At the r2SCAN level, orthorhombic Pt10CdIn (Cmmm) (1 + 1 superlattice) shows a calculated Eg of 0.00 eV.
According to r2SCAN, VWB2 (Imm2) has a crystallographic density Dx of 10.13 g/cc, a ⟨dNN⟩ of 2.190 Å, an a of 3.152 Å, a unit-cell edge length b of 6.170 Å, a c-axis length of 4.321 Å and an average distance between B and its 6 nearest neighbours of 2.329 Å.
According to PET-OMAD-S (machine-learned potential), tetragonal CsRbCd2Sb2 (P4mm) has a bulk elastic modulus of 19 GPa.
At the PET-OMAD-S (machine-learned potential) level, monoclinic TaIr5 (C2/m) shows a heat of formation of -0.36 eV/atom.
According to LDA, CuAl2-type Ta2Ni (I4/mcm) has a calculated Eg of 0.00 eV. In experiments on it, the band gap is 0 eV (C16, a metal, no gap).
At the PBEsol level, OsN2 (Pnnm) shows a bulk elastic modulus of 395 GPa. When it is measured, the bulk modulus is 358 GPa (synchrotron XRD in diamond-anvil cell).
According to PBEsol, tetragonal Ta5VAu2 (P-4m2) has a total magnetic moment per atom of 0.22 μ_B/atom.
According to r2SCAN, tetragonal TaZn2Tl (P4/mmm) has a crystallographic density Dx of 12.57 g/cc, a ⟨dNN⟩ of 2.876 Å, an a of 4.120 Å, a c-axis length of 4.014 Å and an average distance between Ta and its 12 nearest neighbours of 2.889 Å.